DFT results

## tetragonal K2Na2PoTe (P4/nmm)
DD-RSH-CAM results
computed smallest direct gap: 2.729 eV

## monoclinic AgCd2GaSe4 (Cm)
HSE06 results
computed smallest direct gap: 0.667 eV
lab value: AgCd2GaSe4 (Pmn21): band gap 1.7 eV (293 K, optical absorption edge)

## cubic CaLaAuGa (F-43m)
HSEsol results
computed band gap: 0.00 eV

## tetragonal TiNb2Cu (P4mm)
r2SCAN results
volume: 16.2 Å³ per atom

## rhombohedral niobium gallium carbide (Nb2GaC) (R-3m), using the V2GaC cell parameters
r2SCAN+SOC results
density of states within about 0.2 eV of the Fermi level: 0.350 states/eV per atom
mean Fermi velocity: 6.234 10⁵ m/s

## monoclinic Sn2MnSe3S3 (Cm), +0.5% isotropic strain within the (001) plane
r2SCAN+rVV10 results
largest spin moment on one atom: 3.367 μB

## zinc-blende mercury(II) oxide
PBEsol results
volume: 17.7 Å³ per atom
lab value: HgO (Imm2): volume 16.13 Å³/atom (diffraction)

## Mo4W5 (C2/m)
r2SCAN results
density of states within about 0.2 eV of the Fermi level: 0.481 states/eV per atom

## rhombohedral Hg3Mn4S3Te4 (R3m)
PET-OMat-S (machine-learned potential) results
formation energy: -0.18 eV per atom

## cubic vanadium (V) (Im-3m), -1% isotropic strain within the (111) plane
MEAM (force field) results
volume: 13.8 Å³ per atom
lab value: unstrained V (Im-3m): volume 13.86 Å³/atom (diffraction)

## monoclinic Ti5In2 (C2/m)
r2SCAN results
formation energy: -0.18 eV per atom

## orthorhombic Nb4Au (Fmmm)
BLYP results
density of states within about 0.2 eV of the Fermi level: 0.891 states/eV per atom